DFT results

Crystal, Space group, Case, observed, Theory, Result
NaAgAs2Te4, "R-3m, #166", -, -, r2SCAN+rVV10, net moment 0.0 μB per atom
post-perovskite NaZnF3, Cmcm, -, -, HSE06, computed band gap 6.8 eV
IrIn3, "Pnma, #62", -, -, r²SCAN, energy of formation -0.3 eV per atom
Li3SbSe3, "P2_13, #198", -, -, HSE06, computed least direct gap 2.40 eV; computed band gap with spin-orbit coupling 2.19 eV
CsInTe2, "I4/mcm, #140", -, -, r2SCAN+rVV10, density 5.38 g/cm³; energy above competing phases -72 meV/atom; cohesive energy 3.03 eV/atom
AuSe2Cl, "Cmcm, #63", temperature: 300, -, r²SCAN, Seebeck coefficient without doping at 300 K on which both models of scattering agree 2 μV/K
LaAcBr6, "P-6, #174", -, -, r2SCAN+rVV10, computed band gap 3.6 eV
Ag2GaS2Cl, "Cmc2_1, #36", -, -, r2SCAN+rVV10, density 4.86 g/cm³; energy above competing phases 28 meV/atom; cohesive energy 3.42 eV/atom
CeMgNi4, F-43m, -, -, r²SCAN, volume 14 Å³ per atom
LiAuAl2, "Fm-3m, #225", -, -, r²SCAN, computed band gap 0.0 eV
K2SnF6, P31c, -, -, HSE06, computed band gap 7.9 eV
Bi13O20, "P23, #195", no spin, -, r2SCAN+rVV10, energy of formation -1.3 eV per atom
CsCuO, "Cmcm, #63", -, -, r²SCAN, change of the mean refractive index with pressure 43.23 10⁻³ per GPa; largest stress-optic coefficient 87.45 per TPa; largest acousto-optic figure of merit for longitudinal sound 404.53 10⁻¹⁵ s³/kg; largest Brillouin figure n⁷p²/ρv 1280.1 10⁻⁹ m² s/kg
RaTe3, "P-42_1m, #113", -, -, r2SCAN+rVV10, net moment 0.0 μB per atom
LiSrPd, P4/nmm, -, -, r²SCAN, net moment 0.0 μB per atom
YbCuSb, "P6_3/mmc, #194", -, -, BEEF-vdW, density 8.50 g/cm³; states at Fermi level 0.21 per eV per atom
LaNiIrAl5, "Imm2, #44", -, -, r²SCAN, density 6.12 g/cm³; energy above competing phases 36 meV/atom; cohesive energy 4.96 eV/atom; states at Fermi level 0.31 per eV per atom
LiMg2Pt2P2, "P-4m2, #115", -, -, r²SCAN, volume 15 Å³ per atom
LiBaCl3, Imma, -, -, HSE06, computed least direct gap 5.98 eV
ReCuAl, "P4/nmm, #129", "wavelength: 633, thickness: 10", -, "r2SCAN+rVV10, for the best-conducting or the mean polarisation", energy of the lowest plasmon for the best-conducting or the mean polarisation 23.52 eV
CsCl-type ScMg, -, -, -, r²SCAN, energy of formation 0.0 eV per atom
RhSn2, "I4/mcm, #140", compare: structure, -, PBEsol against the same structure, energy in PBEsol above the lower structure in its try's report -12 meV per atom
BaSr2, "P6_3/mmc, #194", -, -, r²SCAN, volume 64 Å³ per atom
Sc2Tl2C, P-3m1, -, -, PBEsol, net moment 0.0 μB per atom
Cs2K8U5O20, "Pmmn, #59", -, -, r2SCAN+rVV10, computed band gap 2.1 eV
Zr3Nb2Ga3, "P6_3/mcm, #193", -, -, PBEsol, net moment 0.0 μB per atom
RaZrS3, "Pm-3m, #221", -, -, r²SCAN, electronic permittivity 8.48
SnS, C2/m, -, SnS (Pnma): formation enthalpy = -100 kJ/mol (298 K), HSE06+D3, energy of formation -0.5 eV per atom
CsHf2Se3F3, "P-3, #147", -, -, r2SCAN+rVV10, net moment 0.0 μB per atom
Li2ScAl, "I4/mmm, #139", -, -, r²SCAN, energy of formation 0.0 eV per atom
rhombohedral indium zinc sulfide, "R3m, #160", -, "band gap = 2.86 eV (single crystal, optical absorption at room temperature)", r2SCAN+rVV10, computed band gap 0.6 eV
CdClF, "Pnma, #62", -, -, r2SCAN+D4, energy of formation -1.9 eV per atom